Q: What does HISS give for a (110)-oriented tetragonal Pd5Au4Bi surface [#123] (9.5 Å film)?
A: The E_vac − EF is 5.03 eV.

Q: What does DFT-r2SCAN give for an indium dopant on a silicon site (site 1 of 6) in triclinic ordered Si1.5Ge0.5C [#1] (1 in 12)?
A: The average DOS within approximately ±0.4 eV of the Fermi level is 0.092 states/eV per atom.

Task: estimate the PET-OMAD-S (machine-learned potential) result for tetragonal MgZr2Pt [#99].
Answer: atomic volume 19.5 A^3/atom

Task: estimate the M06 result for M-yttrium tantalate.
Answer: theoretical widest gap in the density of states around EF 6.619 eV and theoretical occupied-unoccupied gap 6.619 eV
Measurements on YTaO4 (C2/c) find a band gap of 5.0 eV (transmittance).

Task: estimate the r2SCAN+rVV10 result for a neutral vacant oxygen site in monoclinic MnC6N6H8O2 [#12] (46-atom cell) (remark: doubtful: a label or description may not fit the structure that was computed).
Answer: average outward movement of the atoms coordinating the defect site -0.746 angstrom

Q: What does WC give for a (110)-oriented cubic CoAgAl2 surface [#225] (8.5 Å film) (remark: doubtful: it includes the strain energy of another functional's geometry)?
A: The surface formation energy is 1.30 J/m^2.

Task: estimate the PET-OMAD-S (machine-learned potential) result for cotunnite lead(II) chloride.
Answer: atomic volume 26.1 A^3/atom
In experiments on PbCl2 (Pnma), the volume is 25.91 Å³/atom (diffraction).

Q: What does DFT-PBEsol give for a hafnium dopant on a niobium site in tetragonal Nb2MoZn [#123] (1 in 16)?
A: The substitution energy E_sub is -0.34 eV.